With DFT-LDA, we obtain for tetragonal ordered Sn0.125Si0.875 (space group #115) a volume of 21.2 Å³ per atom.

Calculations on cubic perovskite CsCdF3 (under uniaxial strain of -2% in the [110] direction) with PET-MAD-S 1.6+D3(BJ) (machine-learned potential) yield a volume of 17.6 Å³ per atom.

With DFT (r2SCAN), we obtain for C40 NbSi2 (space group P6222) a density of states within about 0.2 eV of the Fermi level of 0.351 states/eV per atom, a shear modulus (Hill average) of 152.1 GPa, a Young's modulus (Hill average) of 357.7 GPa, an elastic constant C11 of 368.0 GPa, an elastic constant C12 of 68.68 GPa and an elastic constant C13 of 81.50 GPa. Experimentally, it has a shear modulus of 153.2 GPa (single crystal, resonant ultrasound spectroscopy), a Young's modulus of 362 GPa, a C11 of 380.2 GPa (single crystal, resonant ultrasound spectroscopy), a C12 of 75.9 GPa (single crystal, resonant ultrasound spectroscopy) and a C13 of 88.3 GPa (single crystal, resonant ultrasound spectroscopy).

Calculations on LaGeNO2 (space group I212121) with DFT (PBEsol) yield an energy of formation of -1.93 eV per atom.

With PET-OMAD-S (machine-learned potential), we obtain for trigonal LaIn2N3 (space group #164) (P3m1 ordered phase, 33% dissimilar pairs) an energy relative to the P-3m1 order with 33% unlike pairs of 1.896 meV/atom.

With PET-OMAD-S (machine-learned potential), we obtain for tetragonal LaCuOS (space group #129) (-2% biaxial strain parallel to (001)) an energy relative to the unstrained cell of 5.038 meV/atom and a mean in-plane stress, positive in tension of -1.904 GPa.

With DFT (PBEsol), we obtain for rhombohedral ordered Si0.5Ge0.5 (space group #166) (+1% equibiaxial strain in (0001), other strain components zero) a mean distance to the nearest neighbour of 2.390 Å, a shortest distance from Ge to its first shell of neighbours of 2.425 Å and a longest distance from Ge to its first shell of neighbours of 2.473 Å.

Calculations on hexagonal ZrSiC2 (space group #186) with DFT (PBE) yield a lowest optical phonon at the zone centre (negative if imaginary) of 15.34 cm⁻¹.

Calculations on monoclinic PtSSe (space group #5) with DFT-LDA (remark: doubtful: it includes the strain energy of another functional's geometry) yield an energy of formation of -0.47 eV per atom.

Calculations on cubic TaC (space group #216) with DFT-LDA yield a density of states within about 0.2 eV of the Fermi level of 0.368 states/eV per atom and a mean Fermi velocity of 6.844 10⁵ m/s.

Calculations on sulvanite-type Cu3NbTe4 with MACE-MPA-0+D3(BJ) (machine-learned potential) yield an energy of formation of -0.19 eV per atom.

Calculations on zincblende GaAs (under uniaxial strain of +1.5% in the [110] direction) with bond-order (force field) (remark: without LO-TO splitting) yield a top optical phonon of 303 cm⁻¹. Experimentally, unstrained GaAs (F-43m) has a highest zone-centre phonon of 267.5 cm⁻¹ (zone-centre TO phonon).

Calculations on orthorhombic Al2NP (space group #38) with rVV10 yield an energy of formation of -0.41 eV per atom.

Calculations on orthorhombic MgSiO3 (space group #60) with DFT-LDA yield a longest distance from Mg to its first shell of neighbours of 2.264 Å.

Calculations on LiNaO2 (space group P4/mmm) with revPBE yield a computed band gap of 0.00 eV.

With EAM (force field), we obtain for tetragonal Ti2TaNi2Al11 (space group #99) (+1% biaxial strain parallel to (100)) an energy relative to the unstrained cell of 0.522 meV/atom and a mean in-plane stress, positive in tension of 0.479 GPa.